At the DFT-PBEsol level, TiCrAlC (titanium chromium aluminum carbide) [P-3m1, No. 164] shows a calculated VBM–CBM gap of 0.00 eV.

At the PBE0 level, YScInN3 (yttrium scandium indium nitride) [P3m1, No. 156] (+1.6% biaxial strain in the (10-10) plane, other dimensions held) shows a calculated VBM–CBM gap of 2.89 eV.

At the PBEsol+D3(BJ) level, Sn4S3Se5 [Cm, No. 8] shows a calculated VBM–CBM gap of 0.56 eV.

According to HSEsol, Ba2SrTi3O9 [P3m1] (+2% uniaxial strain along [1-100]) has a calculated VBM–CBM gap of 3.46 eV.

At the PW91 level, Ba2SnTiO6 (barium tin titanium oxide) [P4/mmm, No. 123] (+1% biaxial strain in the (110) plane) shows a calculated VBM–CBM gap of 1.88 eV.

According to HSE06@PBE, Na3LiS4 (sodium lithium sulfide) [P-6m2, No. 187] (-3% uniaxial strain along [0001], other dimensions held) has a calculated VBM–CBM gap of 2.36 eV.

According to DFT-HSE06, a sheet of PbO (+6% uniaxial strain in its plane, at right angles to a shortest lattice vector) has a calculated VBM–CBM gap of 3.44 eV.

According to DFT-HSE06, Si2C3 [I-4m2] (+2.4% uniaxial strain along [001], other dimensions held) has a calculated VBM–CBM gap of 1.96 eV.

According to DFT-PBE, PbHfS3 (lead hafnium sulfide) [Pm-3m, No. 221] has a calculated VBM–CBM gap of 0.72 eV.

According to DFT (LDA), ScGaO3 (scandium gallium oxide) [R32, No. 155] (at 8 GPa) has a calculated VBM–CBM gap of 4.03 eV.

At the revPBE level, AlGa2N3 [Cc] shows a calculated VBM–CBM gap of 2.62 eV. When AlGa2N3 (alloy, P63mc) is measured, the band gap is 4.09 eV (film, photoluminescence peak).

At the HSE06@PBE level, Al3As2Sb [Imm2, No. 44] (+2% uniaxial strain along [010]) shows a calculated VBM–CBM gap of 1.54 eV.

At the PW91 level, B2 TiPt [Pm-3m] shows a calculated VBM–CBM gap of 0.00 eV.

According to DFT-PBE, Si5GeN8 [Cc, No. 9] has a calculated VBM–CBM gap of 4.10 eV.

At the DFT-HSE06 level, ZrGe2SiO8 [C2/m, No. 12] shows a calculated VBM–CBM gap of 4.37 eV.

According to GW (G0W0 from LDA), InAlSb2 (indium aluminum antimonide) [P3m1, No. 156] (+1.8% shear strain between [11-20] and [0001]) has a calculated VBM–CBM gap of 0.84 eV.

At the GW (G0W0 from PBE) level, SiGe3C4 [P-43m, No. 215] (+2% uniaxial strain along [001]) shows a calculated VBM–CBM gap of 2.28 eV.

According to HSE06@PBE, HfSn3S2Se6 [P3m1, No. 156] (+1.6% biaxial strain in the (0001) plane, other dimensions held) has a calculated VBM–CBM gap of 1.23 eV.

At the r²SCAN+rVV10 level, HfZrSe2Te2 [P2/m, No. 10] shows a calculated VBM–CBM gap of 0.00 eV.

According to DFT-r2SCAN, the Al-Nb compound AlNb [P4/mmm, No. 123] (on the lattice of AlMn) has a calculated VBM–CBM gap of 0.00 eV.

At the DFT (LDA) level, vacancy-ordered double perovskite cesium hexaiodoplatinate (+1.2% biaxial strain in the (001) plane) shows a calculated VBM–CBM gap of 0.39 eV. In the lab, unstrained Cs2PtI6 (Fm-3m) shows an optical gap of 1.3 eV (powder, UV-vis-NIR with integrating sphere).

According to GW (G0W0 from PBE), MgZn2O3 (magnesium zinc oxide) [P3m1, No. 156] has a calculated VBM–CBM gap of 2.60 eV. As measured, MgZn2O3 (alloy, P63mc) has a band gap of 3.99 eV (film, optical transmission).

At the HSE06@PBE level, cubic strontium chloride shows a calculated VBM–CBM gap of 6.47 eV. When it is measured, the band gap is 7.5 eV (Cl K and L2).

At the GW (G0W0 from PBE) level, TiPtSi (titanium platinum silicide) [F-43m, No. 216] shows a calculated VBM–CBM gap of 1.32 eV.

According to SCAN, Ti3Pd3GeSi2 [P-62m, No. 189] has a calculated VBM–CBM gap of 0.00 eV.

At the revPBE level, Au4NBr [P-43m] shows a calculated VBM–CBM gap of 0.69 eV.

According to DFT (LDA), a nanosheet of vanadium disulfide (VS2) (-2.4% biaxial strain in its plane) has a calculated VBM–CBM gap of 0.00 eV.

At the HSE06@PBE level, Mg3Zn3Al4N8 (magnesium zinc aluminum nitride) [C2, No. 5] shows a calculated VBM–CBM gap of 3.19 eV.

At the DFT-PBE level, Ga5AlN6 [P3m1] (-1.2% biaxial strain in the (10-10) plane) shows a calculated VBM–CBM gap of 2.04 eV.

At the HSE06@PBE level, AgZn2GaO4 [P2/m] shows a calculated VBM–CBM gap of 1.91 eV.

At the LAK level, SnGe3Si2N8 [Pm, No. 6] (+4.5% shear strain between [010] and [001]) shows a calculated VBM–CBM gap of 2.74 eV.

At the GLLB-SC level, SnC [P63mc] (+1.5% uniaxial strain along [1-100]) shows a calculated VBM–CBM gap of 1.23 eV.